Computed values

Task: estimate the DFT (LDA) result for a (11-20) film of ordered In₀.₅Ga₀.₅N (slab thickness of about 8 Å, indexed in the ordered cell, In atoms nearest the surface replaced with Y).
Answer: CBM depth below vacuum 2.7 eV

Task: estimate the DFT-PBEsol result for a neutral Te vacancy in Li₃BaGaTe₄ [No. 215] (36 atoms per supercell, pure elements as reference).
Answer: E_form 1.0 eV

Task: estimate the PBEsol+D3 result for the neutral Li interstitial in InAs (indium(III) arsenide) [No. 156] (36 atoms per supercell, pure elements as reference) (remark: doubtful: it includes the strain energy of another functional's geometry).
Answer: E_form -0.5 eV

Q: What does DFT-PBEsol give for Al4SnSiO10 [Amm2]?
A: The shear modulus (VRH average) is 95.88 GPa, the modulus of elasticity (Hill average) is 247.5 GPa, the highest zone-center phonon frequency of the computed cell is 909.4 cm^-1, the enthalpy of mixing ΔH_mix from the Cmcm end members Al₂SiO₅ and Al₂SnO₅ is 15.15 meV per atom, the polycrystalline Poisson's ratio ν (Hill average) is 0.291 and the polycrystalline P-wave velocity is 8.755 km s⁻¹.

Q: What does PBE0@PBE give for a sheet of AsSbSTe₂ [No. 160] (number of layers: 3)?
A: The valence band maximum below the vacuum level is 5.0 eV.

Task: estimate the PET-OMat-S (machine-learned potential) result for CuIr [No. 123].
Answer: mixing energy relative to Ir and Cu in the Fm3̄m structure 268.1 meV per atom

Task: estimate the DFT-PBEsol result for a neutral Mg self-interstitial in wurtzite magnesium selenide (Mg-rich environment, 36 atoms per supercell).
Answer: E_form 2.5 eV

Task: estimate the AM05 result for a (001)-oriented ordered Hf₀.₂₅Zr₀.₇₅O₂ surface [No. 71] (d_slab = 10.4 Å).
Answer: valence band maximum below the vacuum level 6.8 eV

Task: estimate the DFT-PBEsol result for CoPd [P-6m2].
Answer: average volume per atom 13 Å3/atom

Q: What does DFT (LDA) give for a (111)-oriented Ag₃Pt surface [No. 221] (d_slab = 9.3 Å) (remark: doubtful)?
A: The average DOS within approximately ±0.2 eV of the Fermi level is 0.371 states/eV per atom.

Q: What does DFT-HSE06 give for a (110)-oriented rock-salt barium sulphide surface (d_slab = 20.2 Å)?
A: The theoretical Eg is 2.5 eV.
As measured, bulk BaS (Fm-3m) has a band gap of 4.0 eV.

Q: What does DFT-PBE give for a Zr-on-Ti substitution in Ti₂CoNiSi₈ [No. 65] (1 out of 4)?
A: The substitution energy E_sub is -0.1 eV.

Q: What does DFT (LDA) give for a (001)-oriented ordered Na₂Zn₀.₅Cd₀.₅S₂ surface [No. 23] (d_slab = 16.3 Å) (remark: doubtful: it includes the strain energy of another functional's geometry)?
A: The surface energy is 0.4 J/m^2.

Task: estimate the DFT-PBEsol result for a Zn-on-Al substitution (site 1 of 5) in InAl₅As₆ [No. 8] (10% Zn-doped).
Answer: unit-cell parameter a 15.12 Å, b 4.012 Å, c-axis lattice parameter 9.709 Å, average nearest-neighbor distance at the 4-coordinate dopant site 2.448 Å and ΔV/V (per-atom volumes) -0.437 %

Q: What does DFT-PBEsol give for CeNi2Ge2 [I4/mmm]?
A: The unit-cell parameter a is 4.083 Å, the c-axis lattice parameter is 9.621 Å, the mass per unit volume is 8.342 g cm⁻³, the average nearest-neighbor distance ⟨dNN⟩ is 2.505 Å and the shortest interatomic distance d_min is 2.344 Å.
Measurements on it find a = 4.15, c = 9.84 Å (CeGa2Al2 (BaAl4) type, X-ray diffraction).

Q: What does DFT-PBE give for a (112̄0)-oriented Ga₂NP surface [No. 156] (d_slab = 7.0 Å)?
A: The valence band maximum below the vacuum level is 5.3 eV.

Q: What does revTPSS give for a neutral Ca vacancy in C15 CaAl2 [Fd-3m] (24-atom cell)?
A: The average DOS within approximately ±0.4 eV of the Fermi level is 0.538 states/eV per atom.

Q: What does r2SCAN+rVV10 give for BaPtP [No. 198]?
A: The average DOS within approximately ±0.4 eV of the Fermi level is 0.382 states/eV per atom.

Q: What does DFT (LDA) give for a neutral Sn vacancy in ZrSnSe₄ [No. 164] (24 atoms per supercell, pure elements as reference) (remark: doubtful: it includes the strain energy of another functional's geometry)?
A: The E_form is 3.2 eV.

Task: estimate the HSE06@PBE result for GaTaO₄ (gallium tantalate) [No. 119].
Answer: theoretical Eg 4.4 eV
In the lab, GaTaO4 (P2/c) shows a band gap of 4.61 eV (powder, diffuse reflectance).

Task: estimate the DFT (LDA) result for a Si-on-Ga substitution (site 2 of 3) in ordered In₀.₂₅Ga₀.₇₅S [No. 156] (1 out of 12).
Answer: theoretical largest energy gap near the Fermi level 0.918 eV and theoretical energy separation between the highest filled and lowest empty states 0.000 eV

Task: estimate the PBE+D3(BJ) result for a Br-on-S substitution (site 4 of 6) in YBi₂SbS₆ [No. 8] (16.7% Br-doped).
Answer: unit-cell parameter a 18.93 Å, b 3.967 Å, c-axis lattice parameter 7.050 Å, average nearest-neighbor distance at the 6-coordinate dopant site 3.208 Å and ΔV/V (per-atom volumes) 5.755 %

Task: estimate the WC result for NiCdAl₄ [No. 12].
Answer: theoretical Eg 0.0 eV

Q: What does WC give for a (101)-oriented beta-tin surface (d_slab = 14.2 Å)?
A: The average DOS within approximately ±0.2 eV of the Fermi level is 0.486 states/eV per atom.

Q: What does DFT (LDA) give for Co₄AlFe₃ [No. 229]?
A: The average volume per atom is 11 Å3/atom.

Task: estimate the DFT-PBE result for a sheet of Bi2As4Se2Te7.
Answer: average nearest-neighbor distance ⟨dNN⟩ 2.835 Å, vertical height h between the lowest and highest atoms 7.262 Å, unit-cell parameter a 4.128 Å, b 21.55 Å and average bond length from As to its 6 closest atoms 2.913 Å

Q: What does PET-OMat-S (machine-learned potential) give for RuPdGe2 [P21]?
A: The average volume per atom is 15 Å3/atom.

Task: estimate the MACE-MPA-0 (machine-learned potential) result for a (100)-oriented Cu₂As surface [No. 129] (d_slab = 7.5 Å).
Answer: surface energy 0.7 J/m^2

Task: estimate the PET-OMAD-S+D3(BJ) (machine-learned potential) result for KNaAl2Te4 [I422].
Answer: ΔHf -0.7 eV atom⁻¹

Q: What does DFT-PBEsol give for a neutral P vacancy in LaNi₂P₂ [No. 139] (25-site supercell)?
A: The average DOS within approximately ±0.4 eV of the Fermi level is 0.533 states/eV per atom.

Q: What does MACE-MPA-0 (machine-learned potential) give for a neutral O self-interstitial in CaZrO₃ (calcium zirconium oxide) [No. 156] (+2% biaxial strain in the (0001) plane of the ordered structure, 30-atom supercell, referenced to the pure elements)?
A: The E_form is 0.1 eV.

Q: What does DFT-PBE give for MnPtTe₂ [No. 164]?
A: The average volume per atom is 22 Å3/atom.